* HgZnSe2 [P3m1]: DFT-HSE06 average volume per atom 26 Å³ per atom
* Hf$_2$ZrTiS$_4$Se$_4$ [P1]: r2SCAN+D3(BJ) average volume per atom 23 Å³ per atom
* Cu2ZnSiSeSTe2 [Cm]: DFT-PBEsol average volume per atom 22 Å³ per atom
* Rb$_3$YI$_6$ [R$\bar{3}$]: DFT-r2SCAN average volume per atom 51 Å³ per atom
* BaMgGaSn$_2$ [I$\bar{4}$m2]: DFT-PBEsol average volume per atom 28 Å³ per atom
* HfZrZnIn [I4/mmm]: HISS average volume per atom 20 Å³ per atom
* LaAgSb [P63/mmc]: MACE-MPA-0 (machine-learned potential) average volume per atom 27 Å³ per atom
* In$_4$S$_4$TeSe [Imm2]: CHGNet 0.3.0 (machine-learned potential) average volume per atom 33 Å³ per atom
* NaAgGa$_2$Te$_4$ [I$\bar{4}$]: SOGGA average volume per atom 31 Å³ per atom
* RuTe2 [Pa-3], at 1 GPa: LAK average volume per atom 23 Å³ per atom; vs experiment: RuTe2 (Pa-3) at ambient pressure: volume = 21.75 Å³/atom (diffraction)
* Sc$_3$InN$_4$ [Pmmn]: PET-OMAD-S (machine-learned potential) average volume per atom 11 Å³ per atom
* Ga$_2$AlInAs$_3$Sb [Cm], +1% biaxial strain in the (100) plane: PET-OMat-S (machine-learned potential) average volume per atom 27 Å³ per atom
* HfTi$_2$ [P6/mmm]: HISS average volume per atom 19 Å³ per atom
* KRbMg$_2$Ag$_2$Te$_4$ [C222]: DFT-PBEsol average volume per atom 30 Å³ per atom
* CdZnTe2 [Pmm2], -2% biaxial strain in the (001) plane: DFT-PBEsol average volume per atom 30 Å³ per atom
* Sc$_2$Te$_2$S [R$\bar{3}$m]: vdW-DF-C09 average volume per atom 24 Å³ per atom
* InGa$_5$P$_3$Bi$_3$ [P3m1]: MACE-MPA-0 (machine-learned potential) average volume per atom 28 Å³ per atom
* PdCu$_4$Bi [F$\bar{4}$3m]: r2SCAN-L average volume per atom 15 Å³ per atom
* La4Mg3Ga [R-3m]: vdW-DF2 average volume per atom 32 Å³ per atom
* Ag$_4$Zn$_2$Si$_2$Se$_3$S$_5$ [P1], +4.5% uniaxial strain along [100]: DFT-r2SCAN average volume per atom 22 Å³ per atom
* delafossite ScCuO$_2$ [R$\bar{3}$m]: DFT-HSE06 average volume per atom 13 Å³ per atom; vs experiment: volume = 12.75 Å³/atom (diffraction)
* HfTa2V3N6 [P-6m2]: DFT-PBEsol average volume per atom 10 Å³ per atom
* MgAs$_2$O$_6$ [P$\bar{3}$1m]: DFT-HSE06 average volume per atom 10 Å³ per atom
* CoAl$_4$ [R$\bar{3}$m]: DFT-PBEsol average volume per atom 14 Å³ per atom
* Pt2AuZn [Pmm2]: rMS-RPBEl average volume per atom 15 Å³ per atom
* CsCo$_2$P$_2$ [I4/mmm], -0.8% uniaxial strain along [001]: DFT-PBEsol average volume per atom 19 Å³ per atom
* GaPSSe$_3$ [P1]: PBE0 average volume per atom 26 Å³ per atom
* α-lithium oxide, +0.8% uniaxial strain along [110]: DFT-r2SCAN average volume per atom 8 Å³ per atom; vs experiment: unstrained Li2O (Fm-3m): volume = 8.26 Å³/atom (diffraction)
* Ir2ZnGa [P4/mmm]: r2SCAN-L average volume per atom 14 Å³ per atom
* Sc2InAl2N5 [R-3m], -3.6% biaxial strain in the (0001) plane: DFT-PBEsol average volume per atom 10 Å³ per atom
* In$_5$As$_3$SO$_2$ [Pmm2], -1.6% uniaxial strain along [100]: DFT-PBEsol average volume per atom 26 Å³ per atom
* InGa$_3$As$_3$N [Pm], +3.6% uniaxial strain along [001]: DFT-r2SCAN average volume per atom 21 Å³ per atom